First-principles data

DFT-r2SCAN run on Cs₂YbF₄ (I4/mmm, No. 139) finished: cell volume per atom = 22.3 Å³/atom
DFT-PBE run on Li2Rh (P6/mmm) finished: cell volume per atom = 13.5 Å³/atom
DFT-HSE06 run on Ag2S (Cmcm) finished: cell volume per atom = 22.4 Å³/atom [expt.: Ag2S (P21/c): volume 18.90 Å³/atom (diffraction)]
DFT-PBEsol run on YIr₂Al (R3̄m, No. 166) finished: cell volume per atom = 17.0 Å³/atom
DFT-PBEsol run on ThCo2B2 (I4/mmm) finished: cell volume per atom = 12.3 Å³/atom
DFT-r2SCAN run on SrRh₆Bi₄ (P6̄m2, No. 187) finished: cell volume per atom = 20.0 Å³/atom
DFT-r2SCAN run on BaGa₂As₂ (P2₁/c, No. 14) finished: cell volume per atom = 26.0 Å³/atom [expt.: volume 25.62 Å³/atom (200 K, diffraction)]
r2SCAN+rVV10 run on LiBeN (P21/c) finished: cell volume per atom = 7.9 Å³/atom [expt.: volume 8.58 Å³/atom (diffraction)]
r2SCAN+rVV10 run on NaBCl4 (I41/a) finished: cell volume per atom = 22.4 Å³/atom
DFT-r2SCAN run on alpha-Sr₃(PO₄)₂ finished: cell volume per atom = 12.8 Å³/atom [expt.: volume 12.76 Å³/atom (300 K, diffraction)]
DFT-r2SCAN run on Sc6Rh30Ge19 (P-6) finished: cell volume per atom = 15.3 Å³/atom
DFT-r2SCAN run on Cs₂Pb₂Te₃ (R32, No. 155) finished: cell volume per atom = 56.8 Å³/atom
vdW-DF3-opt2 run on Ca₂PtTe₂Cl₄ (P3̄m1, No. 164) finished: cell volume per atom = 27.5 Å³/atom
DFT-r2SCAN run on LiBeBO₃ (P1̄, No. 2) finished: cell volume per atom = 8.4 Å³/atom [expt.: volume 8.54 Å³/atom (293 K, diffraction)]
DFT-r2SCAN run on NaCaAs (F4̄3m, No. 216) finished: cell volume per atom = 27.6 Å³/atom
DFT-HSE06 run on Li₄FeAs₂ (Pma2, No. 28) finished: cell volume per atom = 15.5 Å³/atom
DFT-PBE run on CaRuRhP₂ (P4/nmm, No. 129) finished: cell volume per atom = 16.1 Å³/atom
r2SCAN+rVV10 run on Y₄Ni₂RuI₂ (P3̄m1, No. 164) finished: cell volume per atom = 25.0 Å³/atom
DFT-r2SCAN run on CaGa (Cmcm) finished: cell volume per atom = 25.7 Å³/atom
DFT-r2SCAN run on Ti₇Rh₉ (Cmm2, No. 35) finished: cell volume per atom = 14.6 Å³/atom
DFT-r2SCAN run on Gd₂NpO₆ (Immm, No. 71) finished: cell volume per atom = 12.9 Å³/atom
DFT-r2SCAN run on Pd₃As (I4̄, No. 82) finished: cell volume per atom = 15.3 Å³/atom
r2SCAN+rVV10 run on MgZnSbN₃ (P2₁, No. 4) finished: cell volume per atom = 13.1 Å³/atom
DFT-r2SCAN run on Y2SnTe (R-3m) finished: cell volume per atom = 30.3 Å³/atom
DFT-r2SCAN run on CaCuBi (P63/mmc) finished: cell volume per atom = 24.8 Å³/atom
DFT-r2SCAN run on CaYRh4Sn2 (P4/mmm) finished: cell volume per atom = 17.8 Å³/atom
DFT-HSE06 run on MgZn(CN2)2 (C2/m) finished: cell volume per atom = 10.8 Å³/atom
DFT-r2SCAN run on CrB-type SrGe finished: cell volume per atom = 28.8 Å³/atom [expt.: volume 28.46 Å³/atom (diffraction)]
r2SCAN+rVV10 run on cubic Cs₃Sb finished: cell volume per atom = 46.8 Å³/atom
DFT-HSE06 run on K₂LiYF₆ (Fm3̄m, No. 225) finished: cell volume per atom = 15.1 Å³/atom
DFT-r2SCAN run on BiAlF₆ (Fm3̄m, No. 225) finished: cell volume per atom = 16.8 Å³/atom
DFT-PBE run on ScReB₂ (Pnma, No. 62) finished: cell volume per atom = 11.5 Å³/atom